First-principles data

crystal & space group & system & method & remark & result & observed \\
\hline
Ge2 Nb1 Sn1 & P3m1 & - & PET-OMAD-S (machine-learned potential) & without LO-TO splitting & highest-frequency Γ mode without LO–TO splitting 259 cm-1 & - \\
Al2PBr & R3m & - & PBE+D3(BJ) & - & calculated E$_{g}$ (direct) 0.918 eV & - \\
rhombohedral LaAlO3 & R-3c & +3% biaxial strain in the (0001) plane & r²SCAN & - & CBM effective mass 1.01 m_e & - \\
B1 YTe & - & - & PET-OMAD-S (machine-learned potential) & - & bulk elastic modulus 68 GPa & bulk modulus 67 GPa (powder, high-pressure energy-dispersive XRD) \\
Al1 As1 Er1 Mn2 & I4mm & - & PBEsol & - & ρ$_{calc}$ 7.743 g/cc; average distance from each atom to its closest neighbor 2.525 Å; unit cell dimension a 3.898 Å; unit-cell edge length c 10.70 Å; mean Er-site bond distance (CN = 16) 3.171 Å & - \\
Au1 Na1 O1 & Cmme & - & PBEsol & - & θ$_{D}$ from the mean sound velocity 123.5 K & - \\
In6PAs5 & P3m1 & +2.4% biaxial strain in the (0001) plane & r²SCAN & - & E$_{strain}$ 11.69 meV per atom; direction-averaged in-plane stress σ$_{ip}$ (positive for tension) 2.668 GPa & - \\
C2 Si1 Ti2 V1 & P6$_{3}$mc & - & PW91 & - & electronic density of states near the Fermi level (within about 0.4 eV) 0.413 states/eV per atom & - \\
Cd1 Hg1 S2 & P$\bar{4}$m2 & - & PBEsol & - & calculated E$_{g}$ (direct) 0.188 eV & - \\
cubic perovskite SrSnO$_{3}$ & - & - & SevenNet-l3i5 (machine-learned potential) & - & formation energy -2.17 eV/atom & - \\
Sc2 Se2 Te1 & - & atomically thin sheet & HSE06 & - & calculated E$_{g}$ (direct) 1.957 eV & - \\
monoclinic HfO$_{2}$ & - & +1.5% biaxial strain in the (001) plane & PBE & doubtful & E$_{strain}$ 6.204 meV per atom & - \\